1. monoclinic CrS: BLYP volume 17.8 Å³ per atom; vs experiment: CrS (P63/mmc): volume = 14.81 Å³/atom (diffraction)
2. rhombohedral MoLi2O4 (space group R-3): r2SCANh volume 13.3 Å³ per atom; vs experiment: volume = 13.49 Å³/atom (150 K, diffraction)
3. tetragonal KBH4 (space group P4_2/nmc): SCAN volume 11.8 Å³ per atom; vs experiment: volume = 12.01 Å³/atom (diffraction)
4. 2-MnP4 (space group P-1): HSE06 volume 14.3 Å³ per atom; vs experiment: volume = 14.61 Å³/atom (diffraction)
5. Cr3B4 (space group Immm): MACE-MPA-0 (a learned potential that was trained on PBE), at its own relaxed structure and not DFT's volume 7.9 Å³ per atom; vs experiment: volume = 8.20 Å³/atom (diffraction)
6. ErAG (Al5Er3O12): r2SCAN+rVV10 volume 10.5 Å³ per atom; vs experiment: volume = 10.78 Å³/atom (293 K, diffraction)
7. L12 Cu3Pd (space group Pm-3m): PBE0 volume 12.8 Å³ per atom; vs experiment: volume = 12.56 Å³/atom (diffraction)
8. YAB (YAl3B4O12) (space group R32): r2SCAN+D3 volume 8.9 Å³ per atom; vs experiment: volume = 9.02 Å³/atom (diffraction)
9. tetragonal CuBiOSe (space group P4/nmm): r2SCAN+D4 volume 17.1 Å³ per atom
10. hexagonal Ni5Pr (space group P6/mmm): BLYP volume 15.0 Å³ per atom; vs experiment: volume = 14.12 Å³/atom (diffraction)
11. tetragonal CeC2 (space group I4/mmm): rev-vdW-DF2 volume 14.8 Å³ per atom; vs experiment: volume = 16.21 Å³/atom (diffraction)
12. KGaSnSe4 (space group I222): revPBE volume 37.6 Å³ per atom
13. rhombohedral Co3Lu (space group R-3m): vdW-DF2 volume 15.0 Å³ per atom
14. AlB2-type ZrB2: r2SCAN+D4 volume 10.2 Å³ per atom; vs experiment: volume = 10.18 Å³/atom (diffraction)
15. CuAl2O4 (space group Fd-3m): MS2 volume 9.3 Å³ per atom; vs experiment: volume = 9.40 Å³/atom (diffraction)
16. monoclinic InRbS2 (space group C2/c): optB88-vdW volume 30.0 Å³ per atom; vs experiment: volume = 29.33 Å³/atom (diffraction)